{"formula": "gallium(III) phosphide (GaP)", "xc": "r2SCAN", "lattice parameter a [Å]": 5.454, "theoretical density [g/cm³]": 4.122, "average nearest-neighbour interatomic distance [Å]": 2.362, "mean separation ⟨d⟩ between gallium and its 4 closest neighbors [Å]": 2.362, "lab value": "a = 5.45 Å (300 K), density 4130 kg/m³, or 4.13 g/cm³ (cubic -43m)"}
{"formula": "rhombohedral MgZnSi2O6", "sg": "R3", "case": "V_{Mg}⁰, 40-atom cell", "xc": "PBEsol", "theoretical largest spacing between adjacent energy levels near the Fermi level [eV]": 4.558, "theoretical energy gap between occupied and unoccupied states [eV]": 0.000}
{"formula": "hexagonal titanium arsenide (TiAs)", "sg": "P63/mmc", "case": "V_{As}⁰ (site 2 of 2), 32-atom cell", "xc": "PBEsol", "DOS within ~0.4 eV of EF [states/eV per atom]": 0.584}
{"formula": "MoOS", "sg": "F-43m", "case": "(110) surface, 9.8 Å film", "xc": "RPBE", "maximum local spin moment [μ_B]": 1.391}
{"formula": "tetragonal lead titanium niobium oxide (Pb2TiNbO6)", "sg": "P4/mmm", "case": "Ti_{Pb}⁰, 30-atom cell", "xc": "PBEsol", "average outward displacement of the defect's nearest neighbors [Å]": -0.017, "largest host-atom relaxation distance [Å]": 0.415}
{"formula": "B2 HfRu", "xc": "PBE", "lattice parameter a [Å]": 3.241, "theoretical density [g/cm³]": 13.63, "average nearest-neighbour interatomic distance [Å]": 2.807, "mean separation ⟨d⟩ between hafnium and its 8 closest neighbors [Å]": 2.807, "lab value": "a = 3.225 Å (diffraction)"}
{"formula": "orthorhombic rhenium cobalt phosphide (ReCoP)", "sg": "Pnma", "xc": "SevenNet-l3i5 (machine-learned potential)", "enthalpy of formation [eV/atom]": -0.42}
{"formula": "ZrMo2 Laves phase", "case": "Sc_{Zr}, 1 in 8", "xc": "PET-OMat-S (machine-learned potential)", "substitution energy E_sub [eV]": 0.37}
{"formula": "copper (Cu)", "case": "(001) facet, 9.1 Å film", "xc": "PBEsol+D3(BJ)", "DOS within ~0.2 eV of EF [states/eV per atom]": 0.264}
{"formula": "orthorhombic ordered Hf0.5Zr0.5O2", "sg": "Pmmn", "xc": "GLLB-SC", "theoretical band-gap energy [eV]": 7.37}
{"formula": "monoclinic HfZrGeSiO8", "sg": "Pm", "xc": "PBEsol", "effective mass of electrons [m_e]": 0.51}
{"formula": "tetragonal ordered Ta0.5Nb0.5Te4", "sg": "P422", "xc": "HSEsol", "theoretical band-gap energy [eV]": 0.00}
{"formula": "tetragonal SrAgSeF(100) surface", "sg": "P4/nmm", "case": "10.5 Å film", "xc": "PBE", "surface formation energy [J m-2]": 0.60}
{"formula": "monoclinic hafnium tantalum carbide (Hf3Ta5C5)", "sg": "Cm", "xc": "PBE", "remark": "doubtful: it includes the strain energy of another functional's geometry", "mixing enthalpy with respect to R-3m Hf8C5 and R-3m Ta8C5 [meV atom⁻¹]": -17.29}
{"formula": "tetragonal Fe-Pt-Co compound FePt4Co3", "sg": "P-4m2", "xc": "PBE", "volume per atom [Å^3/atom]": 13.6}
{"formula": "C15 LaRu2", "case": "Pt_{Ru}, 1 in 16", "xc": "AM05", "DOS within ~0.4 eV of EF [states/eV per atom]": 1.362}
{"formula": "cubic cesium rubidium platinum iodide (CsRbPtI6)", "sg": "F-43m", "xc": "PET-MAD-S 1.6 (machine-learned potential)", "G_VRH [GPa]": 6.17, "modulus of elasticity (Hill average) [GPa]": 15.39, "highest Γ-point phonon frequency of the simulation cell [1/cm]": 180.0, "mixing enthalpy with respect to Fm-3m Rb2PtI6 and Fm-3m Cs2PtI6 [meV atom⁻¹]": 0.717, "Poisson's ratio (Voigt–Reuss–Hill average)": 0.246, "polycrystalline longitudinal elastic wave velocity vl [km s⁻¹]": 1.872}
{"formula": "monoclinic indium gallium aluminum phosphide (In2GaAl2P5)", "sg": "Cm", "case": "Sb_{P} (site 3 of 5), 1 in 15", "xc": "LDA", "remark": "doubtful: it includes the strain energy of another functional's geometry", "substitution energy E_sub [eV]": 0.67}
{"formula": "tetragonal Zr-Fe compound Zr2Fe", "sg": "I4/mcm", "case": "Zr_{i}⁰, 24-atom cell, Zr-rich", "xc": "r2SCAN+SOC", "remark": "doubtful: it includes the strain energy of another functional's geometry", "formation enthalpy [eV]": 3.57}
{"formula": "AlN", "sg": "F-43m", "case": "(110) surface, 9.3 Å film", "xc": "PBEsol", "surface formation energy [J m-2]": 2.42}
{"formula": "tetragonal tantalum titanium carbide (TaTiC2)", "sg": "P4/mmm", "case": "(110) facet, 6.6 Å film", "xc": "PBE", "average nearest-neighbour interatomic distance [Å]": 2.150, "distance between the top and bottom atomic planes of the slab [Å]": 4.527, "shortest interatomic distance [Å]": 2.084}
{"formula": "monoclinic silver tetrachloroaluminate (AgAlCl4)", "sg": "C2/m", "case": "two-dimensional crystal, 1 layer", "xc": "HSE06@PBE", "VBM depth below vacuum [eV]": 7.57}
{"formula": "tetragonal GeSi2N4", "sg": "I-42d", "case": "Se_{N}, 1 in 16", "xc": "mBJ", "theoretical largest spacing between adjacent energy levels near the Fermi level [eV]": 1.464, "theoretical energy gap between occupied and unoccupied states [eV]": 0.000}
{"formula": "orthorhombic antimony triselenide (Sb2Se3)", "sg": "Pnma", "xc": "PBE+D3(BJ)", "volume per atom [Å^3/atom]": 26.3, "lab value": "volume 26.92 Å³/atom (diffraction)"}
{"formula": "trigonal TiNbCN", "sg": "P3m1", "xc": "PBE", "DOS within ~0.4 eV of EF [states/eV per atom]": 0.292}
{"formula": "MgZn2-type ZrOs2", "xc": "PBE", "DOS within ~0.4 eV of EF [states/eV per atom]": 0.920}
{"formula": "rhombohedral ordered MoSe1.75S0.25", "sg": "R3m", "case": "two-dimensional crystal, 1 layer", "xc": "r2SCAN+D3(BJ)", "average nearest-neighbour interatomic distance [Å]": 2.484, "geometric thickness (center to center of the outermost atoms) [Å]": 3.363, "lattice parameter a [Å]": 6.573}
{"formula": "orthorhombic GeSi5", "sg": "Imm2", "case": "As_{Si} (next to 4 Si), 4% As", "xc": "PBEsol", "lattice parameter a [Å]": 3.880, "cell length b [Å]": 11.62, "c lattice constant [Å]": 5.469, "⟨dNN⟩ (dopant site, 4-fold coordination) [Å]": 2.429, "ΔV_atom/V_atom [%]": 0.024}
{"formula": "MoW3Se8", "case": "sheet", "xc": "WC", "CBM depth below vacuum [eV]": 3.67}
{"formula": "K3SO2", "sg": "P3", "xc": "rSCAN", "theoretical band-gap energy [eV]": 2.01}
{"formula": "LaCu2Si2", "sg": "I4/mmm", "case": "(100) surface, 6.2 Å film", "xc": "rSCAN", "remark": "doubtful: it includes the strain energy of another functional's geometry", "surface formation energy [J m-2]": 1.53}
{"formula": "Cs2AgYCl6", "sg": "Fm-3m", "case": "Sr substituting for Y, 1 in 4", "xc": "PBEsol", "lattice parameter a [Å]": 10.61, "⟨dNN⟩ (dopant site, 6-fold coordination) [Å]": 2.804, "ΔV_atom/V_atom [%]": 1.089}